First-principles data

Task: estimate the DFT-r2SCAN result for Ag2 B1 Ga1 S4 (I-4, no. 82).
Answer: length of lattice vector a 5.610 angstrom, lattice constant c 9.545 angstrom, crystal density 4.693 g/cc and average nearest-neighbor distance 2.139 angstrom

Q: What does r2SCAN+D3(BJ) give for VOCl (Pmmn)?
A: The length of lattice vector a is 3.320 angstrom, the lattice parameter b is 3.739 angstrom, the lattice constant c is 7.889 angstrom, the crystal density is 3.472 g/cc, the average nearest-neighbor distance is 2.094 angstrom and the average distance from V to its 4 nearest neighbors is 2.022 angstrom.
In the lab, it shows a = 3.78, b = 3.3, c = 7.91 Å (orthorhombic layered oxyhalide (FeOCl type), on the paper's own axes) and a density of 3.44 g/cm³ (FeOCl type, 293 K, pycnometry).

Q: What does DFT-r2SCAN give for Hg1 Mg3 S4 (P-43m, no. 215)?
A: The length of lattice vector a is 5.719 angstrom, the crystal density is 3.567 g/cc, the average nearest-neighbor distance is 2.462 angstrom, the minimum distance from Mg to its nearest neighbors is 2.447 angstrom and the longest Mg bond length in the first coordination shell is 2.447 angstrom.

Q: What does DFT-HSE06 give for Mn1 Te4 Zn3 (P-42m, no. 111) (-0.8% (110) biaxial strain)?
A: The length of lattice vector a is 6.204 angstrom, the lattice constant c is 6.157 angstrom, the crystal density is 5.336 g/cc, the average nearest-neighbor distance is 2.667 angstrom, the minimum distance from Zn to its nearest neighbors is 2.659 angstrom and the longest Zn bond length in the first coordination shell is 2.668 angstrom.

Q: What does DFT-PBEsol give for LiMnO2 (lithium manganese dioxide) (P2/c, no. 13)?
A: The length of lattice vector a is 2.767 angstrom, the lattice parameter b is 5.683 angstrom, the lattice constant c is 5.336 angstrom, the crystal density is 4.345 g/cc, the average nearest-neighbor distance is 1.930 angstrom and the conventional-cell β is 121.2 deg.
In the lab, LiMnO2 (orthorhombic, Pmmn) shows a density of 4.2 g/cm³.

Q: What does DFT-r2SCAN give for Ba1 Ca3 Zn2 (P4mm, no. 99)?
A: The length of lattice vector a is 3.795 angstrom, the lattice constant c is 13.75 angstrom, the crystal density is 3.256 g/cc, the average nearest-neighbor distance is 3.221 angstrom and the average distance from Zn to its 8 nearest neighbors is 3.249 angstrom.

Q: What does DFT-r2SCAN give for Ag2 Au2 Ca1 Sr1 (C2/m, no. 12)?
A: The length of lattice vector a is 8.192 angstrom, the lattice parameter b is 4.738 angstrom, the lattice constant c is 7.512 angstrom, the crystal density is 8.399 g/cc, the average nearest-neighbor distance is 2.924 angstrom and the average distance from Sr to its 14 nearest neighbors is 3.489 angstrom.

Task: estimate the DFT-r2SCAN result for Cd3 Mg2 S3 Se2 (R3m, no. 160).
Answer: length of lattice vector a 4.164 angstrom, lattice constant c 51.25 angstrom, crystal density 4.142 g/cc and average nearest-neighbor distance 2.535 angstrom